When a Ta(Sc) center in B2 ScCu (space group Pm-3m) (1 in 16) is calculated with PBE, the lattice parameter a is 3.250 Å, the average distance from the dopant site to its 8 nearest neighbors is 2.691 Å and the lattice volume change on a per-atom basis is -0.765 %.
When triclinic Zr3Se2S4 (space group P-1) is calculated with r2SCAN+D3(BJ), the atomic volume is 23.8 Å3/atom.
When orthorhombic Hf2GeN2O3 (space group Cmc21) is calculated with MACE-MPA-0+D3(BJ) (machine-learned potential), the atomic volume is 13.2 Å3/atom.
When orthorhombic ZrTa2Si6 (space group C222) is calculated with PBE, the bulk modulus B is 166 GPa.
When trigonal MgCd2Zn3S3Se3 (space group P31m) is calculated with PBE+D3(BJ)+U, the theoretical energy band gap is 1.13 eV.
When a Co(Mn) center in L12 MnNi3 (1 in 8) is calculated with PBEsol, the cell spin magnetic moment is 39.68 μ_B and the largest atomic spin magnetic moment is 3.311 μ_B.
We ran LDA on monoclinic YSc3InN5 (space group Cm) and found that its direction-averaged hole mass mh (harmonic mean) is 0.613 m₀.
We ran SevenNet-0 (machine-learned potential) on monoclinic Ag2CuSn (space group P21/m) and found that its bulk modulus B is 80 GPa.
When a neutral V(Co) center in cobalt(II) aluminate spinel (28-atom cell) is calculated with PBE, the cell spin magnetic moment is 3.027 μ_B and the largest atomic spin magnetic moment is 2.856 μ_B.
We ran PBE on a (110) slab of cubic hafnium(IV) silicate (space group F-43m) (11.7 Å film) and found that its electron affinity χ is 4.75 eV.
We ran AM05 on monoclinic Zn2ScInAl2O8 (space group C2/m) (remark: doubtful: it includes the strain energy of another functional's geometry) and found that its formation energy referenced to the Imma phases of ZnScAlO4 and ZnInAlO4 is 6.532 meV/atom.
When the (100) surface of BaCoNiAs2 (space group I-4m2) (7.9 Å film) is calculated with SevenNet-l3i5 (machine-learned potential), the surface formation energy is 0.46 J/m².
When a (110)-oriented film of gallium(III) antimonide (about 9 Å thick, with P for the outermost Sb) is calculated with LDA, the IP is 5.07 eV.
When orthorhombic ZnGeN2 (space group Pna21) is calculated with revPBE, the theoretical energy band gap is 1.72 eV. Experimentally, it has a band gap of 3.2 eV (powder, diffuse reflectance at room temperature).
We ran MACE-MPA-0 (machine-learned potential) on a neutral V(As) center in rhombohedral K4BePAs (space group R3m) (28-atom cell, from the pure elements) and found that its formation energy E_f is 3.21 eV.
We ran r2SCAN+rVV10 on a (110) slab of cubic aluminium antimonide (space group F-43m) (17.4 Å film) and found that its IP is 5.08 eV. Experiment gives it an ionisation energy of 5.15 eV (single crystal, (110) face, photoelectric threshold).
We ran PBEsol on a Zn(Al) center (site 2 of 2) in orthorhombic lanthanum aluminium oxide (space group Cmcm) (1 in 6) and found that its cell spin magnetic moment is 1 μ_B and its largest atomic spin magnetic moment is 0.177 μ_B.
When a nanosheet of boron nitride is calculated with HSEsol, the theoretical widest gap in the density of states around EF is 5.734 eV and the theoretical E_gap (HOMO-LUMO) is 5.734 eV.
We ran HSE06@PBE on monoclinic magnesium metasilicate (space group C2/m) and found that its theoretical energy band gap is 6.29 eV. As measured, MgSiO3 (enstatite, Pbca) has a band gap of 8.8 eV (300 K, normal-incidence specular reflectance).
When a (110) slab of anatase hafnium(IV) oxide (7.0 Å film) is calculated with BLYP, the IP is 5.54 eV.
We ran r2SCAN on a neutral Zr vacancy in ZrO2 (space group Pca21) (24-atom cell, O-rich) (remark: doubtful) and found that its formation energy E_f is 5.67 eV.
When a Bi(Te) center (site 1 of 6) in monoclinic ordered WSe0.5Te1.5 (space group Pm) (1 in 12) is calculated with PET-OMat-S (machine-learned potential) (remark: doubtful: it includes the strain energy of another functional's geometry), the substitutional energy is 1.11 eV.
We ran PBE on monoclinic SbNbTe4 (space group P2/m) and found that its density of states within about 0.4 eV of the Fermi energy is 0.479 states/eV per atom.
We ran PBEsol on a (110) slab of orthorhombic CuIn4 (space group Ccce) (10.9 Å film) and found that its density of states within about 0.2 eV of the Fermi energy is 0.387 states/eV per atom.